Simulation summary

In experiments on unstrained SnS2 (P-3m1), the smallest direct gap is 2.88 eV (optical measurement).
Task: estimate the LDA result for 4H-stannic sulfide ((0001)-plane biaxial strain: -1%).
Answer: computed minimum direct band gap 1.365 eV

Task: estimate the GGA-PBEsol result for MgCdHg3Te5 [R3m].
Answer: computed band gap 0.00 eV